Computed values

CaSn2Te3 (P-3m1)
functional: r2SCAN
formation enthalpy: -0.78 eV atom⁻¹

Co₁₂NbTaTi₂ (P4/mmm), neutral Ti vacancy (VTi), 32 atoms per supercell
functional: PBEsol
electronic DOS in a window of about ±0.4 eV centered on the Fermi energy: 1.220 states/eV per atom
spin polarization near the Fermi level: -42.55 %
total magnetization of the cell: 20.14 μ_B
largest atomic spin magnetic moment: 1.133 μ_B

CuSO4, neutral Cu vacancy in a sheet, 24-atom cell
functional: HSEsol
E_vac − E_CBM: 7.09 eV

CdGe₂Na₆ (010) surface (C2/m), 7.8 Å thick film
functional: r²SCAN+SOC
work function φ: 3.08 eV

MgScZr2 (P4mm), (110) surface, 11.1 Å film
functional: r²SCAN+SOC
work function φ: 3.55 eV

delafossite AgInO₂ (R-3m), Mn on the In site (MnIn), 1/7 substitution
functional: r2SCAN
calculated max. energy gap near EF: 0.626 eV
calculated energy gap between occupied and unoccupied states: 0.159 eV
observed: undoped AgInO2 (3-layer polytype, R-3m): band gap = 2.05 eV (powder, diffuse reflectance)

AlCl₆In (C2), ultrathin sheet, 4L
functional: rVV10
energy of cleavage: 0.24 J/m²

Se₄SnY₅ (100) surface (I4/m), 18.3 Å thick film
functional: r2SCAN
remark: doubtful
electronic DOS in a window of about ±0.2 eV centered on the Fermi energy: 0.353 states/eV per atom

FeMn₄Ni₄Pt (P4mm)
functional: PBEsol
net magnetization: 1.95 Bohr magnetons per atom

Au3Ag7 (C2/m), (110) surface, 7.8 Å film
functional: HSE06
calculated bandgap: 0.00 eV

Ag₄Ti (C2/m), Sc on the Ti site (ScTi), 1/6 substitution
functional: optB88-vdW
electronic DOS in a window of about ±0.4 eV centered on the Fermi energy: 0.643 states/eV per atom

Sr3Pd4Bi2Sb2 (P-3m1), neutral Pd vacancy (8-fold site), 44-atom cell
functional: rev-vdW-DF2
electronic DOS in a window of about ±0.4 eV centered on the Fermi energy: 0.411 states/eV per atom

NiRu₄Zr₅ (110) surface (P4/mmm), 4.5 Å thick film
functional: r²SCAN+rVV10
remark: doubtful: it includes the strain energy of another functional's geometry
surface energy: 2.15 J/m²

BaCuGa₂ (001) surface (Cmcm), 10.6 Å thick film
functional: r2SCAN
work function φ: 2.92 eV

BiNiSn (R-3m)
functional: BEEF-vdW
electronic DOS in a window of about ±0.2 eV centered on the Fermi energy: 0.366 states/eV per atom

Ag₃AlCo₂Cu₂ (P4mm)
functional: BEEF-vdW
remark: doubtful: it includes the strain energy of another functional's geometry
formation enthalpy: 0.14 eV atom⁻¹